First-principles data

GLLB-SC run on WSeS [#187], 2/2 SL finished: effective mass of electrons = 0.43 m_0
DFT (r2SCAN) run on BaSrHfSnO6 [F-43m], 1 + 1 superlattice finished: effective mass of electrons = 0.37 m_0
WC run on ScInGaN3 [#44] finished: effective mass of electrons = 0.13 m_0
DFT-PBE run on cubic perovskite LaAlO3 finished: effective mass of electrons = 0.53 m_0
DFT (LDA) run on NaAgIn2Se4 [#82], 1/1 SL finished: effective mass of electrons = 0.10 m_0
PBE+D3(BJ) run on CaMgCd2Cl8 [#11], 2/2 SL finished: effective mass of electrons = 0.46 m_0
DFT-PBEsol run on LiBiTiSnO6 [R3], 1 + 1 superlattice finished: effective mass of electrons = 0.87 m_0
DFT-PBE run on zinc blende GaP [#216] (remark: doubtful) finished: effective mass of electrons = 0.10 m_0 [lab value: electron mass = 0.25 m_e (n-type, cyclotron mass, B along [100], pulsed-field cyclotron resonance)]
DFT-PBEsol run on cubic CsPbBr3 finished: effective mass of electrons = 0.19 m_0
DFT-PBEsol run on 4H-ZnSe [P63mc] finished: effective mass of electrons = 0.09 m_0 [lab value: ZnSe (F-43m): electron mass = 0.14 m_e (298 K)]
DFT (r2SCAN) run on Zn2SeS [#156], 2/2 SL finished: effective mass of electrons = 0.16 m_0
DFT (LDA) run on BaSrZnMoO6 [F-43m], 1 + 1 superlattice finished: effective mass of electrons = 1.45 m_0
PW91 run on Cu2ScAlO4 [#164], 1/1 SL finished: effective mass of electrons = 0.61 m_0
PBE+D3(BJ) run on MgCdZn2S3Te [#25], 1/1 SL finished: effective mass of electrons = 0.15 m_0
DFT-PBEsol run on defect chalcopyrite CdGa2S4 [I-4] finished: effective mass of electrons = 0.20 m_0 [lab value: electron mass = 0.19 m_e (single crystal, in the basal plane, 10 K, analysis of measured exciton spectra)]
DFT-PBEsol run on K2PtC2 [#164] finished: effective mass of electrons = 0.24 m_0
RPBE run on MoWSSe3 [#156], 2/2 SL (remark: doubtful) finished: effective mass of electrons = 0.57 m_0
mBJ run on CdHgZn2Se2Te2 [Pmm2], 1 + 1 superlattice finished: effective mass of electrons = 0.14 m_0
r2SCAN+D3(BJ) run on rock salt NaCl [#225] finished: effective mass of electrons = 0.40 m_0
r2SCAN+rVV10 run on NaLiBi2Te4 [Pmma], 2 + 2 superlattice (remark: doubtful: differences from other cells or methods may come from unequal k-meshes, smearings or other settings) finished: effective mass of electrons = 0.07 m_0
DFT-PBEsol run on CsSnBrCl2 [P4/mmm] (remark: doubtful: the gap is so narrow that the bands may be inverted) finished: effective mass of electrons = 0.06 m_0
DFT-PBE run on LaLuY2O6 [#156], 1/1 SL finished: effective mass of electrons = 1.68 m_0
DFT-PBE run on ScAlB2N4 [#156], 2/2 SL finished: effective mass of electrons = 1.33 m_0
DFT-PBE run on tetragonal PbTiO3 [P4mm] (remark: doubtful) finished: effective mass of electrons = 1.04 m_0
DFT-PBEsol run on MgCdS2 [I-42d] finished: effective mass of electrons = 0.21 m_0
DFT (LDA) run on AlGaPAs [#160] finished: effective mass of electrons = 0.10 m_0
SCAN run on CaPbSn2F4I4 [#99], 2/2 SL finished: effective mass of electrons = 0.46 m_0
DFT (LDA) run on ZrSnS2Se2 [#17], 2/2 SL finished: effective mass of electrons = 0.57 m_0
DFT (LDA) run on SiGeN2O [#8], 2/2 SL finished: effective mass of electrons = 0.46 m_0
DFT-PBEsol run on AlGaP2 [#115], 3/3 SL (remark: doubtful) finished: effective mass of electrons = 0.35 m_0
DFT-PBEsol run on LaScTaNbO8 [#82], 1/1 SL finished: effective mass of electrons = 3.10 m_0
DFT-PBE run on Mg3P2 [#224] finished: effective mass of electrons = 0.30 m_0